We ran WC on B$_{4}$MoW in No. 187 ((2+2) SL) and found that its density of states within about 0.4 eV of the Fermi level is 0.265 states/eV per atom.
When a 2D form of indium monotelluride (InTe) (2L, θ = 180°, Te atop Te) is calculated with LDA, the ionization energy is 5.34 eV.
We ran r2SCAN on AlLaLu$_{2}$O$_{6}$ in No. 146 and found that its mean electron effective mass is 0.57 m_e.
When AlIn$_{2}$N$_{4}$Sc in No. 10 ((1+1) SL) is calculated with PBE, the mean electron effective mass is 0.14 m_e.
We ran LDA on a 2D form of PTe$_{2}$Ti$_{2}$ and found that its density of states within about 0.2 eV of the Fermi level is 0.482 states/eV per atom.
When GeHf in No. 194 is calculated with PET-MAD-S 1.6 (machine-learned potential) (remark: doubtful: it relaxed to a cell whose proportions differ from the given one's by over 8%), the formation energy is -0.55 eV/atom.
When PbSSnTe in No. 160 is calculated with optB88-vdW, the formation energy is -0.50 eV/atom.
We ran PBE on Ta$_{3}$Ti in No. 65 and found that its formation energy is 0.04 eV/atom.
When manganese antimonide (MnSb) in No. 194 is calculated with PBEsol, the volume is 18.8 Å³/atom. Experiment gives it a volume of 21.57 Å³/atom (diffraction).
When CuFeNi$_{3}$Y in No. 187 is calculated with MACE-MPA-0 (machine-learned potential), the bulk modulus is 144 GPa.
When a 2D form of indium monosulfide (InS) (double layer, interlayer rotation 180°, S at the In top site) is calculated with PBE+D3(BJ), the electron affinity is 4.72 eV.
When As$_{4}$PdPt in No. 2 ((1+1) SL) is calculated with MACE-MPA-0 (machine-learned potential), the elastic Debye temperature is 284.8 K.
We ran HSE06@PBE on a 2D form of Sb$_{2}$SeTe$_{2}$ (double layer, interlayer rotation 180°, Te at the Sb top site) (remark: doubtful) and found that its ionization energy is 5.32 eV.
We ran r2SCAN on PrSbTe in No. 129 (remark: doubtful: the cell isn't fully relaxed) and found that its volume is 29.9 Å³/atom.
When InMgSiN3 in Cc is calculated with r2SCAN+D4, the mean electron effective mass is 0.30 m_e.
When hcp Pd in P63/mmc is calculated with PBEsol, the volume is 14.6 Å³/atom. In experiments on Pd (Fm-3m), the volume is 14.75 Å³/atom (diffraction).
We ran SevenNet-l3i5 (machine-learned potential) on HfN$_{2}$Sc in No. 123 ((1+1) SL) and found that its shear modulus (Hill average) is 131.6 GPa, its Young's modulus (Hill average) is 333.4 GPa, its Poisson's ratio (Hill average) is 0.267, its longitudinal speed of sound in a polycrystal is 6.752 km/s, its transverse speed of sound in a polycrystal is 3.808 km/s and its elastic Debye temperature is 558.6 K.
When a 2D form of GaInSSe (two monolayers in the same orientation, sulfur above selenium) is calculated with r2SCAN+D3(BJ) (remark: doubtful), the ionization energy is 5.59 eV.
When a sheet of MoSe2 (two layers, parallel, Se over Se) is calculated with LDA, the electron affinity is 4.12 eV.
We ran PBEsol+D3 on a sheet of InGaTe2 (remark: doubtful) and found that its electron affinity is 3.91 eV.
We ran PBEsol on HfGeSi2O8 in Imm2 (1 + 1 superlattice) and found that its density is 6.389 g/cm³, its mean distance to the nearest neighbour is 1.807 Å, its lattice constant a is 6.140 Å, its lattice constant b is 6.367 Å, its lattice constant c is 5.788 Å and its mean distance from Ge to its 6 nearest neighbours is 1.911 Å.
When NiPd in No. 187 ((1+1) SL) is calculated with PET-OMat-S (machine-learned potential), the elastic Debye temperature is 327.6 K.
We ran SCAN on TaSSe in P-6m2 (remark: doubtful) and found that its density of states within about 0.4 eV of the Fermi level is 0.615 states/eV per atom.
We ran SevenNet-0 (machine-learned potential) on AsIn$_{2}$Sb in No. 156 ((1+1) SL) and found that its volume is 33.0 Å³/atom.